Simulation summary

WS2–MoS2 mixed crystal with 20% MoS2 and Nb impurities at a density of 10^20.6 cm⁻³ (growth conditions: 1000 °C, anion share 0.3)
functional: our DFT code (r2SCAN)
log10 of the free hole concentration p in cm⁻³: 20.60
thermodynamic supersaturation: 0.0774 eV

ZnBaF4 in Cmc21
functional: r²SCAN
volume per atom: 14.8 Å^3/atom
observed: volume = 14.72 Å³/atom (113 K, diffraction)

Cd2STe on GaSb at +0% strain, cation first
functional: VASP (PBE)
remark: positive if it keeps its carrier in the second material
ΔEv: 1.15 eV
CBM offset: -0.638 eV

Ba3NaSbO6 in R-3c
functional: LDA
ΔHf: -2.61 eV/atom

Cu2O containing 10^19 Li atoms/cm³, grown at 1020 °C and anion richness 0.25 (0 = anion-poor, 1 = anion-rich)
functional: HSE06 defect energies in mass-action equilibrium
log₁₀(compensating charge density/cm⁻³): 14.97

Nb2Ta2Ba5O15 in P-3m1
functional: r²SCAN
magnetic moment per atom: 0.00 Bohr magnetons per atom

vacancy-ordered double perovskite SnCs2Br6 in Fm-3m, gap: HSE06, wavelength: 589, thickness: 500
functional: r2SCAN+rVV10 with independent particles and HSE06's gap, at long wavelengths
n(0) (IPA): 1.89
independent-particle birefringence Δn in the long-wavelength limit: 0.000

InYF6 in R-3
functional: r2SCAN+rVV10
density: 4.30 g cm⁻³
formation energy ΔEcp relative to the most competing phases: 82 meV atom⁻¹
cohesive energy per atom: 5.15 eV/atom

TaCoTe2 in P21/c
functional: HSE
calculated Eg: 0.10 eV

PdMgLi in Cmmm, no spin
functional: r²SCAN
density: 4.81 g cm⁻³
cohesive energy per atom: 2.94 eV/atom
electronic density of states at the Fermi level N(EF): 0.302 per eV per atom

K2BeO2 in P21/c
functional: an optimally tuned hybrid (PBE-based)
calculated lowest direct band gap minus fundamental band gap from the optimally tuned hybrid: 0.16 eV
tuned short-range exact-exchange mixing parameter: 31.6 %
Wannier function spread (tuning orbital): 1.72 Å²

TlOCl in Pmmn
functional: HSE
calculated Eg^dir: 2.20 eV

Ni7Y2Ca3 in P-3m1
functional: r²SCAN
calculated Eg: 0.00 eV

InAs, doped with 10^20.37 cm⁻³ Be, grown at 700 °C with anion share 1 and 10^−1 bar of hydrogen, annealed at 400 °C
functional: VASP (PBEsol)
log10 of the free hole concentration p in cm⁻³: 20.37
acceptor transition level relative to the VBM: 0.0147 eV
thermodynamic supersaturation: 0.364 eV

Zn2Th5As2N6 in P-3m1
functional: r²SCAN
volume per atom: 18.0 Å^3/atom

BiNiY in P4/nmm
functional: r2SCAN+rVV10
density: 8.97 g cm⁻³
cohesive energy per atom: 4.55 eV/atom
electronic density of states at the Fermi level N(EF): 0.256 per eV per atom

SmCu2Si2 in I4/mmm, interstitial H
functional: r²SCAN
remark: 4f moments left out
binding energy for single-H insertion: -0.70 eV
relaxation volume of one H interstitial: 2.9 Å³
change in total magnetic moment of the cell on adding one H atom: 0.00 μ_B

YKF4 in P4/mmm
functional: r²SCAN
magnetic moment per atom: 0.00 Bohr magnetons per atom

Rh2UB2C in I4/mmm, hydrogen interstitial defect (H_{i})
functional: r²SCAN
binding energy for single-H insertion: -0.70 eV
relaxation volume of one H interstitial: 2.7 Å³
change in total magnetic moment of the cell on adding one H atom: 0.12 μ_B

zinc-doped GaP with a dopant concentration of 10^16.97 cm⁻³, annealed at 475 °C after growth at 800 °C, an anion share of 0.75 and a hydrogen partial pressure of 10^−1 bar
functional: VASP (PBEsol with hybrid band edges)
log10 of the free hole concentration p in cm⁻³: 16.94
acceptor transition level relative to the VBM: 0.0451 eV
log₁₀(compensating charge density/cm⁻³): 14.98
thermodynamic supersaturation: -0.798 eV

HfNa2P2 in P-3m1
functional: a learned potential, which relaxed it where DFT didn't
MLFF-relaxed volume: 20.74 Å^3/atom
ML-potential formation energy at its own relaxed geometry: -0.726 eV/atom
ΔE_hull from MLFF-only structural relaxation: 130 meV atom⁻¹

defect chalcopyrite Al2CdTe4
functional: HSE
calculated Eg^dir: 2.52 eV

CuPtCo2(0001) surface in R-3m
functional: PET-MAD
MLIP molecular adsorption energy of CH4 (MLIP-relaxed structures): -0.12 eV

RuLaGe3 in I4mm
functional: r²SCAN
volume per atom: 19.9 Å^3/atom